First-principles data

LiRb2OCl (P4/mmm) by HSE06 → calculated bandgap energy 3.32 eV
Al6Ni2PtCoRu2 (I4mm) by r2SCAN → formation enthalpy -0.77 eV atom⁻¹
LuScSe2BrCl (Pmm2) by LDA → compression modulus 31 GPa
TlScZnSSe3 (P1) by LDA → calculated bandgap energy 0.87 eV
Ti3ZrP2Se4 (Pm) by rVV10 → atomic volume 20.5 A^3/atom
ZnMg2C3N6 (C2/m), P = 16 GPa by HISS+SOC → calculated bandgap energy 5.31 eV
silver tetrathiophosphate (Pmn2_1) by LDA → calculated bandgap energy 1.24 eV; vs experimental value: optical gap = 2.43 eV (at room temperature, by diffuse reflectance)
BiMg2S (R-3m) by r2SCAN+rVV10 → formation enthalpy -0.90 eV atom⁻¹
zirconium germanate (Cmmm), +1.5% biaxial strain parallel to (001) by GAM → atomic volume 11.8 A^3/atom; vs experimental value: unstrained ZrGeO4 (I41/a): volume = 10.41 Å³/atom (diffraction)
Al4CuPtIr2 (C222) by r2SCAN → intrinsic resistivity at 300 K 17.0 μΩ-cm
WAu2S4 (I-42m) by r2SCAN+rVV10 → wavenumber of the lowest-lying optical phonon at the Brillouin zone centre (negative if imaginary) 35.01 cm⁻¹
Cs2CaCdSb2 (P-4m2) by PBEsol → C13 12.13 GPa, C33 27.53 GPa, C44 7.18 GPa, ν_H 0.265, longitudinal wave velocity of the polycrystalline aggregate 2.646 km s⁻¹, polycrystalline transverse sound velocity 1.496 km s⁻¹
ZrHfSe2Te2 (P-3m1), -0.5% biaxial strain parallel to (0001) by optB88-vdW → D(E) averaged from about 0.2 eV below to about 0.2 eV above E_F 0.273 states/eV per atom, energy difference ΔE with respect to the unstrained lattice 0.555 meV/atom, mean in-plane stress σ_∥ (positive = tensile) -0.550 GPa
TlPSSe2 (Immm), fixed CsPSSe2 cell by PBEsol → wavenumber of the lowest-lying optical phonon at the Brillouin zone centre (negative if imaginary) 11.45 cm⁻¹
Nb2GaInMg4N8 (Pm) by r2SCAN+D3(BJ)-ATM (remark: doubtful: it includes the strain energy of another functional's geometry) → formation enthalpy -1.00 eV atom⁻¹
Rh4Sc4TeS3 (P-43m) by PBEsol → formation enthalpy -1.04 eV atom⁻¹